Calculated properties

r²SCAN+rVV10 run on RaPb2TeSe2 in Cmcm finished: computed electronic band gap = 1.23 eV
DFT-HSE06 run on AgBi2TaO4(TeO3)2 in P-1 finished: net magnetization = 0.00 μB/atom
r²SCAN+rVV10 run on Rh-Pd-Au-In compound RhPdAuIn2 in Amm2, (115) surface plane finished: E_surf = 1.25 J/m²
r²SCAN+rVV10 run on AgC2O2 in P2_1/c, (102) surface plane finished: E_surf = 0.39 J/m²
DFT-r2SCAN run on zircon-type thorium germanate finished: formation enthalpy = -3.02 eV/atom
DFT-r2SCAN run on Ca-Ir-Pd-Al compound Ca2IrPd7Al2 in Pmmm (remark: the magnetic order is undecided) finished: net magnetization = 0.00 μB/atom
DFT-r2SCAN run on manganese nickel silicide MnNiSi in F-43m finished: mass density = 5.81 g cm⁻³, energy relative to competing phases = 200 meV atom⁻¹, energy of cohesion = 4.50 eV/atom, DOS(E_F) = 0.44 per eV per atom
BEEF-vdW, on RPBE's structures run on Cu-Be compound Cu4Be in I4/m, (110) surface plane finished: ΔE_OH* (BEEF-vdW) = -0.22 eV, Cl adsorption energy (BEEF-vdW) = -1.25 eV, chlorine adsorption energy minus OH adsorption energy calculated with the BEEF-vdW functional = -1.04 eV
r²SCAN+rVV10 run on magnesium cadmium beryllium telluride MgCd2BeTe4 in I-4 finished: net magnetization = 0.00 μB/atom
DD-r²SCANH with spin-orbit coupling run on barium pyroarsenate in C2/c finished: computed electronic band gap = 7.61 eV
r²SCAN+rVV10, against HSE06's band edges run on Hg2CdTeSe2 in Cmc2_1, H interstitial defect finished: formation energy of H_i⁺ at the VBM = 0.72 eV
DFT-r2SCAN run on zirconium germanide Zr5Ge3 in Pnma finished: bulk modulus B_0 = 126 GPa
the study of doping limits (r²SCAN, against HSE06's band edges) run on BiCu7Sc6O14 in R-3 finished: E_F − E_V at the p-type doping limit = 0.20 eV, n-type doping limit below the conduction band minimum = 2.05 eV
DFT-r2SCAN run on Mn-Ni-Pt compound MnNi2Pt3 in P4/mmm finished: mass density = 15.39 g cm⁻³, energy relative to competing phases = 11 meV atom⁻¹, energy of cohesion = 5.27 eV/atom, DOS(E_F) = 0.65 per eV per atom
DFT-r2SCAN run on Ni5As4S2 in P-3m1 finished: net magnetization = 0.00 μB/atom
DFT-r2SCAN run on B20 cobalt monosilicide in P2_13 finished: bulk modulus B_0 = 247 GPa [experiment: bulk modulus = 207 GPa]
DFT-r2SCAN run on ZrGaAl2 in I4/mmm finished: computed electronic band gap = 0.00 eV
HSE06+TS (on r²SCAN+U+rVV10's structures, with its gain from restacking) run on Cr4Si2O9F2 in P321, scheme: MBD-FI, parts: layers finished: HSE06+TS exfoliation energy = 26.4 meV/Å^2
RPBE run on W-Co-In-Sn compound W4Co2InSn in Cmcm, (010) surface plane, slab: large finished: E_ads(H) from RPBE = 0.07 eV
rev-vdW-DF2 run on YCI in C2/m finished: volume = 24.4 Å³/atom [experiment: volume = 24.03 Å³/atom (diffraction)]
DFT-r2SCAN run on LiEr3Ir2 in P-3m1 finished: G-modulus = 47 GPa, Young's modulus = 122 GPa
r²SCAN+rVV10 run on Cs2Sr3Ti4O11F2 in Fmm2 finished: average surface energy of the equilibrium crystal shape = 0.41 J/m², Wulff area fraction of the main facet family = 73 %, flatness of the Wulff construction = 4.76
DFT-r2SCAN run on Ho2ScHfRe6Os2 in P3m1, (10-12) surface plane finished: E_surf = 2.63 J/m²
DFT-HSE06 run on (H3O)3(N2O5)(NO3)3 in P1 finished: computed smallest valence-to-conduction band separation at the same k-point = 5.11 eV
DFT-r2SCAN run on CuTi40C10N25 in C2/m, spin polarisation off finished: mass density = 5.22 g cm⁻³, energy of cohesion = 6.67 eV/atom, DOS(E_F) = 0.405 per eV per atom
HSEsol run on Cs7CuPt4Br8Cl16 in Cm finished: formation enthalpy = -1.23 eV/atom
r²SCAN, against HSE06's band edges run on perovskite SrHfS3 in Pnma, interstitial H finished: donor level below the CBM = 0.17 eV, acceptor energy level E_A measured from the top of the valence band = 2.15 eV, distance of the deepest charge transition level from the closer band edge = 0.17 eV
DFT-r2SCAN run on ZnBeSiO4 in R3 finished: mass density = 3.78 g cm⁻³, energy relative to competing phases = 1 meV atom⁻¹, energy of cohesion = 5.68 eV/atom
G0W0 with the Bethe-Salpeter equation (from r²SCAN) run on HfTiO4 in P-1 finished: energy of the lowest-lying direct excitonic state at the G₀W₀+BSE level = 4.40 eV, computed binding energy of the exciton associated with the optical gap = 0.92 eV
r²SCAN+U ΔSCF, scaled to measurement run on Gd3Si2O6Cl5 in C2/m finished: estimated position of the lowest-energy 4f–5d absorption of trivalent cerium = 3.57 eV
RPBE run on Mo-Fe-Pt compound MoFe3Pt4 in P4/mmm, (112) surface plane, slab: large finished: E_ads(H) from RPBE = -0.32 eV, E_ads(N) from RPBE = -0.31 eV, hydrogen adsorption energy minus nitrogen adsorption energy calculated with the RPBE functional = 0.00 eV
DFT-HSE06 run on BaNb2O4 in Pbcm finished: computed electronic band gap = 1.46 eV